According to r2SCAN+D3(BJ), GeS2 in P42/nmc (at 4 GPa) has a V/N of 20.1 Å^3/atom. As measured, GeS2 (I-42d) at ambient pressure has a volume of 22.88 Å³/atom (diffraction).

According to HSE06, Ta₂W₃ in R-3m (uniaxially strained by -4.5% along [0001]) has a mean density of states in a window of roughly ±0.2 eV centred on EF of 0.449 states/eV per atom.

According to OFR2, Ag₈Si in I4/mmm has a mean density of states in a window of roughly ±0.2 eV centred on EF of 0.258 states/eV per atom.

At the evGW0@PBEsol level, Na₂H₄InO₄Cl in P4/nmm shows a calculated min. direct gap of 6.627 eV.

According to PBEsol, WC-type RuB (under an applied pressure of 1.5 GPa) has a V/N of 9.9 Å^3/atom.

According to r2SCAN, palmierite-type Ba₃Nb₂O₈ (+1% equibiaxial strain in (0001), other strain components zero) (remark: doubtful) has a mh* (harmonic average over directions) of 2.326 m_0.

According to PBEsol, BaAu₃Ga in I4mm has a formation energy per atom of -0.54 eV atom⁻¹.

At the PBEsol level, Rb2CuAuCl2Br4 in I4/mmm (at 1.5 GPa) shows a V/N of 27.2 Å^3/atom.

According to PET-OMat-S (machine-learned potential), RhCu₂Al₄ in Cmmm (ε_biax = -2% in the (001) plane) has a V/N of 14.2 Å^3/atom.

According to LDA, CdGeP₂ in Amm2 has a calculated Eg of 0.00 eV. In the lab, CdGeP2 (I-42d) shows a band gap of 1.8 eV.

According to HSE06, V₅RuGe₂ in P-4m2 (uniaxially strained by -0.8% along [100]) has a V/N of 12.9 Å^3/atom.

According to LDA, FeCoRuGe in R3m has a magnetic moment per atom of 1.11 μB/atom. Experimentally, FeCoRuGe (F-43m) has a saturation moment per atom of 1.25 μB (5 K, isothermal magnetisation).

According to optB88-vdW, Sr₂CdGeN in P2₁/m has a mean density of states in a window of roughly ±0.2 eV centred on EF of 0.464 states/eV per atom.

At the SevenNet-l3i5 (machine-learned potential) level, MoP₂ in Pa-3 shows a V/N of 17.6 Å^3/atom.

According to SCAN, W₃Pd₂ in I4/mmm (remark: doubtful: it includes the strain energy of another functional's geometry) has a formation energy per atom of 0.15 eV atom⁻¹.

At the HSE06 level, SrHgF₄ in Cmcm shows a calculated min. direct gap of 3.369 eV.

At the TPSSh level, Zn₃Al₂O₆ in R3m shows a calculated min. direct gap of 2.706 eV.

At the PBEsol level, MnCoFe₂ in P4/mmm (+1.5% axial strain along [001] at fixed cross-section) (remark: doubtful) shows a strain-induced change in total energy of 2.137 meV/atom.

According to r2SCAN+rVV10, rhombohedral BiFeO₃ in R3c (shear strain of +1.8% between the [0001] and [11-20] directions) has a maximum local spin moment of 3.872 Bohr magnetons, a strain-induced change in total energy of 0.503 meV/atom and a shearing stress (τ) of 0.724 GPa. Experiment gives BiFeO3 (R3c) an ordered moment of 3.9 μB (for Fe, give or take 0.2, including the spin that spreads onto neighbouring oxygen, at 5 K, by inelastic neutron scattering, on a single crystal).

According to PBEsol, Na₂FeC₅N₆H₄O₃ in Pnnm (ε_biax = -1% in the (001) plane) (remark: doubtful) has an effective mass of electrons of 9.20 m_0.

At the PBEsol level, LiAlSe₂ in I-42d shows a V/N of 22.9 Å^3/atom.

According to SevenNet-l3i5 (machine-learned potential), TaNb2Mo8 in C2/m has a shear modulus (VRH average) of 47.05 GPa, a Hill-averaged Young's modulus of 132.5 GPa, a Poisson's ratio νH in the Hill approximation of 0.408, a polycrystalline P-wave velocity of 5.401 km/s, an aggregate shear-wave velocity VS of 2.126 km/s and a θD from elastic constants of 282.0 K.

At the HISS+SOC level, Pt5AgSi in P4/mmm shows a mean density of states in a window of roughly ±0.2 eV centred on EF of 0.487 states/eV per atom.

At the vdW-DF-C09 level, Zr₄HfWN₆ in C2/m shows a mean density of states in a window of roughly ±0.4 eV centred on EF of 0.325 states/eV per atom.